Calculated properties

MACE-MPA-0+D3(BJ) (machine-learned potential) run on PbBi2ZrO6 in R3, no. 146, neutral antisite Pb on the Bi sublattice (site 2 of 2), 30-atom supercell, referenced to the pure elements finished: formation energy = 0.1 eV
MS2 run on Mg2CdZnO4 in P3m1, no. 156, neutral Mg vacancy (site 2 of 2), 32-atom supercell finished: net spin moment of the cell = 1.997 μB, largest spin moment on one atom = 0.459 μB
PBE+D3(BJ) run on MgNSe3 in R-3, O substituting for N, 12.5% O finished: density of states within about 0.4 eV of the Fermi level = 0.187 states/eV per atom
WC run on rutile GeO2 in P4_2/mnm, no. 136, (100) slab, 8.9-Å-thick slab finished: electron affinity = 6.5 eV
PET-OMat-S (machine-learned potential) run on TiNbC in P3m1, no. 156, neutral C vacancy, 27-atom supercell, referenced to the pure elements finished: formation energy = 2.3 eV
SevenNet-l3i5 (machine-learned potential) run on WMnCo2P2 in Pmn2_1, no. 31 finished: volume = 12 Å³ per atom
PBEsol+D3(BJ) run on ordered Ge0.5Si0.5O2 in C2/m, no. 12, (100) slab, 8.7-Å-thick slab finished: electron affinity = 6.1 eV
DFT (PBEsol) run on 2H-SiC in P63mc finished: volume = 10 Å³ per atom; vs observed: volume = 10.34 Å³/atom (diffraction)
HSE06 hybrid DFT run on CrGaS2Br2 in Pmm2, no. 25 finished: calculated band gap = 1.6 eV
DFT (PBEsol) run on LaTiAl4 in P6/mmm, no. 191, (11-20) slab, 6.7-Å-thick slab finished: work function = 4.0 eV
r2SCAN meta-GGA run on In3P2As in P3m1, (11-20) surface, 6.4 Å film finished: electron affinity = 4.5 eV
HSE06@PBE run on ordered Sn0.5Si0.5O2 in P-42_1m, no. 113, (100) slab, 4.5-Å-thick slab finished: calculated band gap = 4.5 eV